Calculated properties

Mg2MnAs2O9 (I4cm) by PBE+U → length of lattice vector a 9.120 angstrom, lattice constant c 9.812 angstrom
ferric oxychloride (P2/c), uniaxially strained by +1% along [100] by rev-vdW-DF2 → length of lattice vector a 3.384 angstrom, b-axis length 7.770 angstrom, lattice constant c 4.926 angstrom, density 3.718 g/cc, ⟨dNN⟩ 2.052 angstrom, minimum distance from Cl to its nearest neighbors 2.350 angstrom; vs experimental value: unstrained FeOCl (Pmmn): density 3.606 g/cm³ (single crystal, X-ray density)
Ge2Hg3K2S8 (C2) by DFT (PBE) → length of lattice vector a 9.855 angstrom, b-axis length 8.664 angstrom, lattice constant c 9.868 angstrom, density 4.279 g/cc, ⟨dNN⟩ 2.413 angstrom, conventional unit cell angle β 94.77 degrees; vs experimental value: a = 9.595, b = 8.361, c = 9.664 Å (single crystal, 293 K, single-crystal X-ray diffraction, on the paper's own axes); Ge2Hg3K2S8 (α, orthorhombic, Aea2): density 4.674 g/cm³ (X-ray density)
MnFeSe2 (P-4m2), -1.2% biaxial strain in the (001) plane by rev-vdW-DF2 → length of lattice vector a 3.499 angstrom, lattice constant c 5.832 angstrom, density 6.251 g/cc, ⟨dNN⟩ 2.376 angstrom, minimum distance from Fe to its nearest neighbors 2.376 angstrom, d_max from Fe to its first coordination shell 2.474 angstrom
AsGa5P2Sb2 (Cm), uniaxially strained by -4.5% along [001] by DFT (PBEsol) → length of lattice vector a 13.43 angstrom, b-axis length 4.109 angstrom, lattice constant c 9.494 angstrom, density 5.246 g/cc, ⟨dNN⟩ 2.403 angstrom, minimum distance from Ga to its nearest neighbors 2.319 angstrom
CdHgSe2 (P-4m2) by DFT (PBEsol) → length of lattice vector a 4.322 angstrom, lattice constant c 6.086 angstrom, density 6.880 g/cc, ⟨dNN⟩ 2.638 angstrom
Na3PS4 (P-421c), at 3 GPa by DFT-LDA → length of lattice vector a 6.593 angstrom, lattice constant c 6.687 angstrom, density 2.608 g/cc, ⟨dNN⟩ 2.295 angstrom; vs experimental value: Na3PS4 (cubic, I-43m) at ambient pressure: density 2.2 g/cm³ (approximate value); Na3PS4 (tetragonal, P-421c) at ambient pressure: a = 6.952, c = 7.076 Å (diffraction)
La2Ni3Si3Zn3 (P-62m) by DFT (PBE) → length of lattice vector a 7.508 angstrom, lattice constant c 3.939 angstrom
FeIrMn2 (Fm-3m) by DFT (PBE) → length of lattice vector a 5.884 angstrom, density 11.67 g/cc, ⟨dNN⟩ 2.548 angstrom, minimum distance from Mn to its nearest neighbors 2.548 angstrom, d_max from Mn to its first coordination shell 2.548 angstrom
lithium metathioborate (P3m1) by DFT-LDA → length of lattice vector a 3.287 angstrom, lattice constant c 6.127 angstrom, density 2.371 g/cc, ⟨dNN⟩ 1.946 angstrom
Pb3HfTi2O9 (Cmmm), at 4 GPa by DFT (r2SCAN) → length of lattice vector a 5.615 angstrom, b-axis length 16.84 angstrom, lattice constant c 3.993 angstrom, density 9.149 g/cc, ⟨dNN⟩ 2.090 angstrom, minimum distance from Ti to its nearest neighbors 1.907 angstrom
GePd4Si (P-6m2) by DFT (PBE) → length of lattice vector a 4.251 angstrom, lattice constant c 5.708 angstrom, density 9.787 g/cc, ⟨dNN⟩ 2.573 angstrom